{"compound": "NiO", "space_group": "R-3m", "system": "neutral Ni vacancy, 28-atom cell", "method": "LAK", "net spin magnetization integrated over the cell [μB]": 0.000, "largest local spin magnetic moment μ_spin [μB]": 1.616}
{"compound": "NaC (sodium carbide)", "space_group": "Immm", "method": "PBEsol", "direction-averaged optical dielectric constant": 2.670, "n_avg (long-wavelength limit, mean over directions)": 1.634}
{"compound": "C1 N2 Ti2 Zr1 (1 1 0)", "space_group": "I4mm", "system": "d_slab = 6.6 Å", "method": "r2SCAN", "surface energy γ [J/m2]": 1.5}
{"compound": "ZnSiO3", "space_group": "C2/m", "method": "MACE-MPA-0 (machine-learned potential)", "average volume per atom [Å^3/atom]": 10, "experiment": "ZnSiO3 (C2/c): volume 11.05 Å³/atom (diffraction)"}
{"compound": "Mn1 Te2 Zn1", "space_group": "R3m", "method": "PBEsol", "remark": "not the ground state", "unit cell dimension a [Å]": 4.352, "lattice constant c [Å]": 21.35}
{"compound": "Br4 Nb2 S3 Se1", "space_group": "Cm", "system": "sheet, thickness of 2 layers", "method": "PBE+D3(BJ)", "CBM depth below vacuum [eV]": 4.2}
{"compound": "TaTiC2", "space_group": "P4/mmm", "system": "(110) surface, 4.4 Å film", "method": "revPBE", "remark": "doubtful: it includes the strain energy of another functional's geometry", "surface energy γ [J/m2]": 1.7}
{"compound": "HfTiTe4", "system": "sheet", "method": "PBE", "electronic density of states near the Fermi level (within about 0.4 eV) [states/eV per atom]": 0.377}
{"compound": "beta-silicon nitride (0001)", "system": "d_slab = 7.3 Å", "method": "LDA", "CBM depth below vacuum [eV]": 4.2, "experiment": "Si3N4 (amorphous): electron affinity 2.1 eV"}
{"compound": "Mo1 Se4 W1", "space_group": "C2/m", "system": "sheet, 1 monolayer", "method": "LDA", "CBM depth below vacuum [eV]": 4.1}
{"compound": "WMoN2", "space_group": "P3m1", "system": "Ti substituting for Mo, 1 in 9", "method": "PBEsol", "electronic density of states near the Fermi level (within about 0.4 eV) [states/eV per atom]": 0.654}
{"compound": "Pb5 S2 Se3 (1 1 0)", "space_group": "C2/m", "system": "d_slab = 8.2 Å", "method": "LDA", "remark": "doubtful: it includes the strain energy of another functional's geometry", "surface energy γ [J/m2]": 0.6}
{"compound": "Ba2 O6 Sn1 Ti1", "space_group": "Fm3̄m", "system": "neutral vacancy on the Sn sublattice, 40-atom supercell", "method": "r2SCAN+D3(BJ)-ATM", "remark": "doubtful: the moment doesn't fit the electron count, so bands are partly filled on this k-mesh", "net spin magnetization integrated over the cell [μB]": 3.333, "largest local spin magnetic moment μ_spin [μB]": 0.407}
{"compound": "Al4 As3 Ga1 Sb2", "space_group": "Cm", "system": "Si dopant on an Al site (next to 3 As and 1 Sb), on 1 of 12 sublattice sites", "method": "PBEsol", "substitution energy E_sub [eV]": 1.5}
{"compound": "Hf1 N4 Nb2 Ta1", "space_group": "P3m1", "method": "r2SCAN", "electronic density of states near the Fermi level (within about 0.2 eV) [states/eV per atom]": 0.201}
{"compound": "zinc-blende GaP", "space_group": "F-43m", "method": "PBE", "computed E_gap [eV]": 1.6, "experiment": "band gap 2.3 eV (zincblende, 300 K)"}